Calculated properties

| formula | symmetry | system | expt. | theory | remark | atomic volume [Å³ per atom] |
|---|---|---|---|---|---|---|
| LuBaTe2F | No. 123 | - | - | DFT (PBEsol) | - | 30 |
| Nb3TiSi2Sn2 | P3m1 | - | - | DFT (r2SCAN) | - | 19 |
| B20 AlPt | No. 198 | - | - | PET-MAD-S 1.6 (machine-learned potential) | - | 15 |
| CoVGe | No. 62 | under biaxial strain of -1.6% in the (001) plane | - | DFT (r2SCAN) | - | 12 |
| Zn2Cr4CP | No. 164 | - | - | DFT (r2SCAN) | doubtful: it relaxed to a cell whose proportions differ from the given one's by over 8% | 13 |
| tistarite (titanium(III) oxide) | - | ε_[1-100] = +1.5%, uniaxial | unstrained Ti2O3 (R-3c): volume = 10.44 Å³/atom (diffraction) | DFT (r2SCAN) | - | 10 |
| Cd4BeMgS6 | No. 8 | - | - | PET-MAD-S 1.6 (machine-learned potential) | - | 23 |
| Heusler Co2FeGe | Fm-3m | - | - | DFT (PBEsol) | - | 11 |
| Sn4MgSr3Ba4 | No. 6 | - | - | DFT (r2SCAN) | - | 39 |
| MgBa2As2 | No. 36 | - | - | DFT (PBEsol) | - | 32 |
| RuCoCaGe2 | No. 22 | F222 atomic arrangement | - | DFT (PBEsol) | - | 17 |
| Cd6Mo | No. 225 | - | - | vdW-DF-cx | - | 21 |